Calculated properties

Compound & Symmetry & Case & Method & Remark & Result & expt. \\
\hline
trigonal K$_{2}$Sb$_{2}$Al$_{2}$O$_{7}$ & #164 & Sn replacing Sb, 1 in 4 & r2SCAN+rVV10 & - & net spin magnetisation per cell 1 μ_B; highest spin magnetic moment among all atomic sites 0.104 μ_B & - \\
HfO2 & P42/nmc & (100) surface, 8.9 Å film & revPBE & - & calculated bandgap energy 3.45 eV & HfO2 (phase not stated): band gap = 6.0 eV (gate dielectric) \\
tetragonal Fe$_{2}$CoPd & #123 & (110) face, 5.7 Å film & PET-OMat-S (machine-learned potential) & - & surface energy σ 2.00 J m⁻² & - \\
monoclinic ZrSn$_{2}$S$_{6}$ & #12 & sheet, 2 layers & LDA & - & E$_{vac}$ − E$_{CBM}$ 6.00 eV & - \\
orthorhombic ordered LiFeP$_{0.5}$As$_{0.5}$ & #35 & neutral Fe antisite on the Li site (next to 1 As, 4 Fe and 4 P), under +1% of biaxial strain in the (110) plane, 24-atom cell & PBEsol & - & average outward movement of the atoms coordinating the defect site -0.018 angstrom; largest displacement of a host atom 0.070 angstrom & - \\
MnFePdSi & F-43m & (110) surface, 4.1 Å film & PBEsol & - & mean nearest-neighbor separation 2.400 angstrom; vertical distance between the film's topmost and bottommost nuclei 2.465 angstrom; shortest interatomic distance 2.338 angstrom & - \\
orthorhombic Li$_{4}$C$_{2}$PN$_{3}$ & #38 & (110) face, 8.0 Å film & r2SCAN & - & valence band maximum below the vacuum level 5.09 eV & - \\
monoclinic CoCu$_{4}$ & #12 & (100) face, 7.3 Å film & PBEsol & - & mean nearest-neighbor separation 2.458 angstrom; vertical distance between the film's topmost and bottommost nuclei 6.396 angstrom; shortest interatomic distance 2.446 angstrom & - \\
cubic CoCu$_{2}$ & #225 & (110) face, 5.9 Å film & PBE & - & work function 4.60 eV & - \\
Mg3Al2Si3N8 & Pm & - & LDA & - & calculated bandgap energy 2.82 eV & - \\
Na3AsSe4 & P-421c & (100) surface, 18.6 Å film & LDA & - & valence band maximum below the vacuum level 5.57 eV & - \\
rhombohedral ordered GaSe$_{0.5}$S$_{0.5}$ & #160 & - & HSE06@PBE & - & calculated direct gap E$_{g}$,dir 1.829 eV & - \\
rhombohedral carbon & #166 & neutral single vacancy (site 1 of 2), 36-atom cell, from the pure elements & SCC-DFTB+LJ (tight binding) & doubtful: it includes the strain energy of another functional's geometry & formation enthalpy 8.15 eV & - \\
rhombohedral ordered In$_{0.2}$Ga$_{0.4}$Al$_{0.4}$Sb & #160 & (11$\bar{2}$0) face, 6.6 Å film & r2SCAN & - & valence band maximum below the vacuum level 4.95 eV & - \\
Sb$_{4}$AsTe$_{4}$Br & - & sheet & r2SCAN & doubtful & valence band maximum below the vacuum level 5.40 eV & - \\
monoclinic ordered Sb$_{2}$Se$_{1.5}$Te$_{1.5}$ & #12 & (010) face, 4.2 Å film & rSCAN & - & valence band maximum below the vacuum level 5.31 eV & - \\
cubic LiAgTe & #216 & (110) face, 4.6 Å film & PBE & - & calculated bandgap energy 1.44 eV & - \\
cubic SrPt$_{3}$O$_{4}$ & #223 & - & PBE+rVV10L & - & DOS near E$_{F}$ (about ±0.4 eV) 0.228 states/eV per atom & - \\
thorite (thorium silicate) & - & (110) face, 5.0 Å film & LDA & doubtful: it includes the strain energy of another functional's geometry & surface energy σ 1.34 J m⁻² & - \\
α-thallium & - & (11$\bar{2}$0) face, 5.2 Å film & PBE & - & calculated bandgap energy 0.00 eV & bulk Tl (P63/mmc): band gap = 0 eV (a metal, no gap) \\
orthorhombic ordered Sn$_{0.5}$Ge$_{0.5}$O$_{2}$ & #71 & - & r2SCAN+rVV10 & - & E$_{f}$ -1.88 eV/atom & - \\
beta-tin nitride & - & (0001) face, 6.9 Å film & BLYP & - & calculated bandgap energy 0.31 eV & bulk Sn3N4 (Fd-3m): band gap = 1.6 eV (powder, soft X-ray absorption and emission spectroscopy) \\
PbSnI4 & R-3m & Te substituting for I (next to 3 Pb), 6.25% Te & HSE06 & doubtful: the moment doesn't fit the electron count, so bands are partly filled on this k-mesh & calculated maximum bandgap in the neighbourhood of the Fermi energy 2.154 eV; calculated energy gap between occupied and unoccupied states 0.000 eV; net spin magnetisation per cell 0.749 μ_B; highest spin magnetic moment among all atomic sites 0.221 μ_B & - \\
monoclinic VNbO$_{4}$ & #14 & - & PBE & doubtful: it includes the strain energy of another functional's geometry & E$_{f}$ -2.53 eV/atom & - \\
monoclinic ordered Ga$_{0.2}$Al$_{0.8}$P$_{0.8}$As$_{0.2}$ & #8 & S replacing P (site 2 of 4), 1 in 12 & PBE & - & cell parameter a 13.01 angstrom; length of lattice vector b 3.934 angstrom; lattice constant c 9.581 angstrom; average distance from the dopant site to its 4 nearest neighbors 2.449 angstrom; volumetric strain based on volume per atom -0.522 % & - \\
tetragonal cadmium bromide & #115 & - & PBE+D3(BJ) & - & cell parameter a 4.122 angstrom; lattice constant c 5.871 angstrom; density ρ 4.530 g cm⁻³; mean nearest-neighbor separation 2.626 angstrom; average distance from Br to its 2 nearest neighbors 2.626 angstrom & CdBr2 (hexagonal): density = 5.192 g/cm³ \\
ceria (CeO$_{2}$) & #225 & - & LDA (VWN)+SOC & - & calculated direct gap E$_{g}$,dir 1.855 eV & smallest direct gap = 3.27 eV (cubic fluorite, powder, UV-vis absorption) \\
tetragonal Pt$_{5}$HgP & #123 & Au replacing Pt (12-fold site), 1 in 20 & r2SCAN+SOC & doubtful: it includes the strain energy of another functional's geometry & substitution energy E$_{sub}$ 0.05 eV & - \\
monoclinic Lu$_{4}$S$_{5}$O & #5 & - & r2SCAN & - & shortest interatomic distance 2.229 angstrom & - \\
monoclinic CdZn$_{2}$SSe$_{2}$ & #8 & (010) face, 8.1 Å film & LDA & - & valence band maximum below the vacuum level 6.06 eV & - \\
monoclinic ordered GeS$_{0.4}$Te$_{0.6}$ & #8 & - & PBEsol & - & shortest interatomic distance 2.496 angstrom & - \\
Ta$_{2}$NbGe$_{4}$Si$_{2}$ & - & (001) film, about 13 Å thick (on the ordered crystal's own axes), with V for the outermost Ge & LDA & - & DOS near E$_{F}$ (about ±0.2 eV) 0.991 states/eV per atom; spin polarisation of the electronic states near the Fermi level -12.51 %; highest spin magnetic moment among all atomic sites 0.450 μ_B & - \\